When Ga5AlAs6 (Cm, no. 8) is calculated with PBEsol, the mean atomic volume is 22.7 Å3/atom.
We ran r²SCAN+rVV10 on ruthenium tetroxide (C2/c, no. 15) (external pressure of 6 GPa) and found that its mean atomic volume is 12.0 Å3/atom.
We ran WC on TaTiAl2 (I4/mmm, no. 139) and found that its mean atomic volume is 16.0 Å3/atom.
When ZrMo3N4 (P-3m1) (at 12 GPa) is calculated with PET-OMat-S (machine-learned potential), the mean atomic volume is 10.2 Å3/atom.
We ran MACE-MPA-0 (machine-learned potential) on Ta2O5 (Cmmm) (+1.5% uniaxial strain along [001]) and found that its mean atomic volume is 14.4 Å3/atom. Measurements on unstrained Ta2O5 (Pmmm) find a volume of 12.73 Å³/atom (diffraction).
When Al4PAs3 (Amm2, no. 38) is calculated with PBE, the mean atomic volume is 22.8 Å3/atom.
When Ta2NbN3 (P-62m, no. 189) (uniaxial [0001] strain of +3%) is calculated with r2SCAN, the mean atomic volume is 11.8 Å3/atom.
When Pb3HfSn2O9 (Cmmm, no. 65) is calculated with PBE, the mean atomic volume is 14.2 Å3/atom.
When InAlPSb (Pmm2, no. 25) (uniaxial [001] strain of +1.2%) is calculated with PBEsol+D3(BJ), the mean atomic volume is 26.6 Å3/atom.
We ran PBEsol on TiPt2NiSi4 (Pm, no. 6) and found that its mean atomic volume is 14.4 Å3/atom.
We ran PBEsol on Ge2SiN4 (R3m, no. 160) (+1.5% (11-20) biaxial strain) and found that its mean atomic volume is 9.6 Å3/atom.
When RuNiAl2 (P4/mmm) is calculated with PBE, the mean atomic volume is 12.9 Å3/atom.
We ran PET-OMAD-S (machine-learned potential) on RhCuAl4 (I422) (+1% uniaxial strain along [001]) and found that its mean atomic volume is 14.9 Å3/atom.
When CdBe4Au3 (R3, no. 146) is calculated with MACE-MPA-0 (machine-learned potential), the mean atomic volume is 13.3 Å3/atom.
When GaAlO3 (Cm) is calculated with SevenNet-0 (machine-learned potential), the mean atomic volume is 10.3 Å3/atom.
When SiGe (Cm) (+0.8% biaxial strain in the (010) plane) is calculated with MACE-MPA-0 (machine-learned potential), the mean atomic volume is 22.0 Å3/atom.